Calculated properties

compound  symmetry  case  method  remark  volume [A^3/atom]  expt.
Si3C  P-4m2  -  DFT (PBE)  -  14.9  -
Co3ZnC  Pm-3m, cubic  -  MACE-MPA-0 (machine-learned potential)  -  10.4  -
titanium orthosilicate  Cmmm, orthorhombic  +0.5% biaxial strain in the (010) plane  DFT (PBE)  -  9.4  -
LiCa2Ge  F-43m, cubic  -  r2SCAN meta-GGA  -  23.8  -
AlIn3Cu4O8  P2/m, monoclinic  -0.5% uniaxial strain along [001]  r2SCAN meta-GGA  -  12.7  -
W2VN3  P-6m2, hexagonal  -  SevenNet-0 (machine-learned potential)  -  10.0  -
Zr4VC5  R-3m  +0.75% biaxial strain in the (0001) plane  PET-MAD-S 1.6 (machine-learned potential)  -  12.4  -
γ-triphosphorus pentanitride  -  at 6 GPa  rev-vdW-DF2  -  9.0  P3N5 (Imm2) at ambient pressure: volume = 9.25 Å³/atom (diffraction)
AlGaO3  R3c, rhombohedral  -3% uniaxial strain along [0001]  revPBE+D3  -  9.1  -
Mn2Ta  P63/mmc, hexagonal  -  DFT (PBE)  -  13.2  volume = 13.26 Å³/atom (diffraction)
clinopyroxene MgGeO3  C2/c  at 4.5 GPa  DFT (PBE)  -  11.0  MgGeO3 (C2/c) at ambient pressure: volume = 10.88 Å³/atom (293 K, diffraction)
zinc metasilicate  Cm, monoclinic  +1% uniaxial strain along [001]  DFT (PBEsol)  -  9.9  unstrained ZnSiO3 (C2/c): volume = 11.05 Å³/atom (diffraction)
ordered Hf0.5Ti0.5O2  Cm, monoclinic  +2% biaxial strain in the (010) plane  DFT (PBE)  -  14.0  -
MgZnTe2  P3m1  +2% biaxial strain in the (0001) plane  PET-OMat-S (machine-learned potential)  -  33.0  -
wurtzite manganese mononitride  -  -1% biaxial strain in the (0001) plane  CHGNet 0.3.0 (machine-learned potential)  -  9.9  -
InGaAsSb  Pmm2  -1.2% biaxial strain in the (001) plane  PET-MAD-S 1.6 (machine-learned potential)  -  28.3  -
CeBaNaSbO6  F-43m, cubic  -1% uniaxial strain along [111]  DFT (PBEsol)  -  14.7  -
MoPtS2Te2  P-6m2, hexagonal  -  DFT-LDA  -  20.6  -
WNi  P4/mmm, tetragonal  -  PET-OMat-S (machine-learned potential)  -  13.4  -
ScInGa2O6  P-3m1  -  vdW-DF  -  12.2  -
Sc4O3S3  P2/m, monoclinic  at 16 GPa  SevenNet-0 (machine-learned potential)  doubtful: it relaxed to a cell whose proportions differ from the given one's by over 8%  13.4  -
GaNi2Pd6Gd3  P63/mmc, hexagonal  -  PBE+U  -  17.9  -
BaSi2  P6/mmm  -  PET-OMAD-S (machine-learned potential)  -  24.4  volume = 26.87 Å³/atom (diffraction)
AlGaInP3  P3m1, trigonal  -  DFT (PBEsol)  -  21.9  -